Crystal & Space group & System & Theory & Remark & Result & experimental value \\
\hline
cubic BTO & No. 221 & uniaxial [110] strain of +0.5% & GLLB-SC & - & effective mass of electrons 0.76 m0 & BaTiO3 (P4mm): electron mass 6.5 m_e (n-type) \\
rhombohedral ordered CdTe$_{0.75}$Se$_{0.25}$ & No. 160 & - & PBE & - & mean density of states in a window of roughly ±0.2 eV centred on E$_{F}$ 0.387 states/eV per atom & - \\
tetragonal ordered CdS$_{0.5}$Te$_{0.5}$ & No. 115 & - & r2SCAN & - & effective mass of electrons 0.10 m0 & - \\
monoclinic In$_{2}$Ga$_{3}$Al$_{3}$N$_{8}$ & No. 6 & - & PET-OMAD-S (machine-learned potential) & - & G$_{VRH}$ 85.01 GPa; E$_{VRH}$ 218.5 GPa & - \\
orthorhombic WCrO$_{4}$ & No. 65 & uniaxial [001] strain of +1% & PBE & - & mean density of states in a window of roughly ±0.4 eV centred on E$_{F}$ 0.202 states/eV per atom; maximum site-projected spin moment 2.697 μB; E$_{strained}$ − E$_{unstrained}$ 0.701 meV/atom; stress along the uniaxial loading direction (positive for tension) 1.977 GPa & - \\
monoclinic Th$_{2}$N$_{2}$BrCl & No. 11 & +1.5% biaxial strain parallel to (001) & PBEsol & - & E$_{strained}$ − E$_{unstrained}$ 3.985 meV/atom; average of the two in-plane principal stresses (tension taken as positive) 2.069 GPa & - \\
HfZrN$_{2}$Br$_{2}$ & - & 2D slab & PBEsol & - & effective mass of electrons 0.61 m0 & - \\
Al2SeS & P-6m2 & - & LDA & - & orientationally averaged effective hole mass (harmonic average) 0.477 m0; G$_{VRH}$ 19.65 GPa; E$_{VRH}$ 49.36 GPa; elastic modulus C$_{11}$ 108.2 GPa; elastic modulus C$_{12}$ 28.10 GPa & - \\
tetragonal CdSbAlS$_{4}$ & No. 82 & - & revPBE & doubtful: it includes the strain energy of another functional's geometry & E$_{form}$ -0.48 eV atom⁻¹ & - \\
monoclinic MgCdZn$_{2}$Se$_{4}$ & No. 6 & - & rSCAN & - & calculated energy band gap 1.69 eV & - \\
CdSbTe3 & C2/m & - & PBE+D3(BJ) & doubtful & mean density of states in a window of roughly ±0.2 eV centred on E$_{F}$ 0.149 states/eV per atom & - \\
FeTeSe & Pmn21 & -0.75% uniaxial strain along [010] & PBEsol & without LO-TO splitting & highest optical phonon frequency at Γ 296 cm^-1 & - \\
MnTe2 & Pa-3 & - & PBEsol & - & mean density of states in a window of roughly ±0.4 eV centred on E$_{F}$ 0.867 states/eV per atom; near-E$_{F}$ spin polarization -78.69 %; maximum site-projected spin moment 1.179 μB & ordered moment 4.28 μB (for Mn, at 4 K) \\
CuGaO2 & P3m1 & - & SevenNet-l3i5 (machine-learned potential) & - & wavenumber of the lowest-lying optical phonon at the Brillouin zone centre (negative if imaginary) 54.33 cm^-1 & - \\
rhombohedral Si$_{5}$CGe$_{4}$ & No. 160 & uniaxial [0001] strain of +1% & r2SCAN & - & a-axis length 3.769 Å; c 46.83 Å; crystal density 3.831 g/cc; nearest-neighbor distance averaged over all atoms 2.249 Å; distance from carbon to the closest atom in its first coordination shell 1.909 Å; distance from carbon to the furthest atom in its first coordination sphere 1.909 Å & - \\
tetragonal Li$_{5}$MoNAs$_{2}$ & No. 123 & - & r2SCAN & - & mean density of states in a window of roughly ±0.2 eV centred on E$_{F}$ 0.348 states/eV per atom; G$_{VRH}$ 52.25 GPa; E$_{VRH}$ 127.6 GPa; elastic modulus C$_{11}$ 108.8 GPa; elastic modulus C$_{12}$ 49.77 GPa; elastic modulus C$_{13}$ 30.93 GPa & - \\
hexagonal InGaSSe & No. 187 & biaxially strained by +1.5% in the (0001) plane, cell otherwise fixed & PBE+D3(BJ) & without LO-TO splitting & highest optical phonon frequency at Γ 305 cm^-1 & - \\
hexagonal tungsten sulfoselenide & No. 187 & - & PET-MAD-S 1.6+D3(BJ) (machine-learned potential) & - & wavenumber of the lowest-lying optical phonon at the Brillouin zone centre (negative if imaginary) 10.50 cm^-1 & - \\
defect chalcopyrite mercury thiogallate & - & uniaxial [001] strain of +2% & PBE & - & calculated energy band gap 1.56 eV & unstrained HgGa2S4 (defect chalcopyrite, I-4): band gap 2.84 eV (298 K) \\
monoclinic Cs$_{4}$As$_{3}$Cl$_{3}$ & No. 8 & - & PBE+D3 & - & calculated minimum direct energy gap 0.358 eV & - \\
MoPt2-type VPt$_{2}$ & No. 71 & -1.2% biaxial strain parallel to (100) & r2SCAN & - & a-axis length 2.749 Å; unit-cell edge length b 3.748 Å; c 8.282 Å; crystal density 17.17 g/cc; nearest-neighbor distance averaged over all atoms 2.669 Å; distance from vanadium to the closest atom in its first coordination shell 2.679 Å & VPt2 (Immm): a = 2.724 Å (X-ray powder diffraction, on the paper's own axes) \\
In2S3 & R-3c & +1.6% biaxial strain in the (0001) plane & PBE & doubtful: the gap is so narrow that the bands may be crossed or inverted & calculated energy band gap 0.12 eV & unstrained In2S3 (beta, tetragonal, I41/amd): band gap 2.0 eV (single crystal, optical absorption) \\
monoclinic BaCoC$_{2}$O$_{6}$ & No. 12 & - & PBE+U & - & magnetic moment 0.00 Bohr magnetons per atom & - \\
cubic TaAg$_{3}$ & No. 221 & lattice parameters set to TaRu$_{3}$ values & PET-OMAD-S (machine-learned potential) & - & G$_{VRH}$ 43.02 GPa; E$_{VRH}$ 124.2 GPa; elastic modulus C$_{11}$ 376.2 GPa; elastic modulus C$_{12}$ 356.0 GPa; elastic modulus C$_{44}$ 100.0 GPa; ν$_{VRH}$ 0.443 & - \\
Sn$_{3}$Se$_{4}$S$_{2}$ & - & 2D slab, uniaxial strain of +1% in the sheet plane, transverse to the shortest primitive vector & HSE06@PBE & - & VBM depth below vacuum 6.79 eV & - \\
orthorhombic TlInTi$_{2}$S$_{6}$ & No. 25 & - & PBEsol & - & E$_{form}$ -0.76 eV atom⁻¹ & - \\
ScAlIn2O6 & R3 & +2.4% biaxial strain in the (10-10) plane & PBEsol & - & effective mass of electrons 0.31 m0 & - \\
RuNi & Cmmm & - & PBE & - & mean density of states in a window of roughly ±0.2 eV centred on E$_{F}$ 1.887 states/eV per atom; ⟨v$_{F}$⟩ 2.664 10⁵ m/s & - \\
monoclinic dipotassium tungstate & No. 12 & +0.8% biaxial strain parallel to (001) & PET-OMAD-S (machine-learned potential) & without LO-TO splitting & highest optical phonon frequency at Γ 914 cm^-1 & unstrained K2WO4 (C2/m): highest zone-centre phonon 927 cm⁻¹ (powder, Raman spectroscopy) \\
hexagonal SrMg$_{2}$Co$_{9}$ & No. 194 & - & PBE & - & maximum site-projected spin moment 1.710 μB & - \\
orthorhombic ordered Ge$_{0.625}$Si$_{0.375}$ & No. 25 & - & LDA & - & E$_{form}$ 0.02 eV atom⁻¹ & - \\
KScNb2O6 & I-42m & - & PBEsol & - & a-axis length 5.481 Å; c 7.964 Å; crystal density 5.079 g/cc; nearest-neighbor distance averaged over all atoms 2.099 Å & - \\